{"formula": "Pt4Si3Sr2Ta", "sg": "P-4m2", "xc": "r2SCAN meta-GGA", "C33 [GPa]": 184.2, "C44 [GPa]": 61.29, "ν_VRH": 0.349, "longitudinal sound velocity vl (polycrystalline) [km s⁻¹]": 4.292, "transverse wave speed cT in a polycrystalline solid [km s⁻¹]": 2.064, "θD^el [K]": 258.9}
{"formula": "barium titanate", "sg": "I4/m", "xc": "r2SCAN meta-GGA", "directionally averaged hole effective mass (harmonic mean) [m_e]": 2.243}
{"formula": "GaIn4P5", "sg": "I-4", "xc": "r2SCAN meta-GGA", "directionally averaged hole effective mass (harmonic mean) [m_e]": 0.182}
{"formula": "Au5Pt3", "sg": "Cmmm", "xc": "PET-MAD-S 1.6 (machine-learned potential)", "remark": "doubtful: it relaxed to a cell whose proportions differ from the given one's by over 8%", "shear modulus (VRH average) [GPa]": 30.18, "isotropic Young's modulus in the Voigt–Reuss–Hill (VRH) scheme [GPa]": 84.91, "ν_VRH": 0.407, "longitudinal sound velocity vl (polycrystalline) [km s⁻¹]": 3.144, "transverse wave speed cT in a polycrystalline solid [km s⁻¹]": 1.247, "θD^el [K]": 164.3}
{"formula": "yttrium disilicide", "sg": "P6/mmm", "case": "uniaxial [0001] strain of -1%", "xc": "GGA-PBEsol", "electronic density of states near the Fermi level (within about 0.2 eV) [states/eV per atom]": 0.579, "avg. Fermi velocity vF [10⁵ m/s]": 6.918, "E(ε) − E(0) [meV per atom]": 0.714, "axial stress under uniaxial loading (tensile positive) [GPa]": -1.271}
{"formula": "Sr2MgSe3", "sg": "P-3m1", "case": "on the lattice of Sr2MgS3", "xc": "GGA-PBEsol", "θD^el [K]": 315.7}
{"formula": "SSe4TeW3", "sg": "Cm", "case": "under an applied pressure of 4 GPa", "xc": "DFT-LDA", "mean atomic volume [Å3/atom]": 19.0}
{"formula": "InRu2Y3", "sg": "P4/mmm", "xc": "HSE06 hybrid DFT", "C33 [GPa]": 127.8, "C44 [GPa]": 47.48, "ν_VRH": 0.272, "longitudinal sound velocity vl (polycrystalline) [km s⁻¹]": 4.606, "transverse wave speed cT in a polycrystalline solid [km s⁻¹]": 2.577, "θD^el [K]": 305.6}
{"formula": "Co3Ge2Nb", "sg": "P4/mmm", "xc": "GGA-PBEsol", "formation enthalpy [eV atom⁻¹]": -0.19}
{"formula": "Hf2N5NbTi2", "sg": "R-3m", "xc": "HSE06 hybrid DFT", "electronic density of states near the Fermi level (within about 0.2 eV) [states/eV per atom]": 0.268}
{"formula": "manganese diboride", "sg": "P6/mmm", "case": "+2.4% strain along the [0001] axis, no transverse cell relaxation", "xc": "GGA-PBEsol", "electronic density of states near the Fermi level (within about 0.4 eV) [states/eV per atom]": 0.270, "maximum site-projected spin moment [μB]": 2.255, "magnetocrystalline anisotropy energy (positive for an easy axis) [meV per atom]": -0.021, "Ku [MJ/m³]": -0.437, "atomic orbital magnetic moment (most magnetic element) [μB]": 0.007, "E(ε) − E(0) [meV per atom]": 4.445, "experiment": "unstrained MnB2 (P6/mmm): ordered moment = 2.6 μB (for Mn, by neutron diffraction)"}
{"formula": "Al2CrNiRh4", "sg": "P4/mmm", "xc": "r2SCAN meta-GGA", "net magnetic moment μ [μB per atom]": 0.64}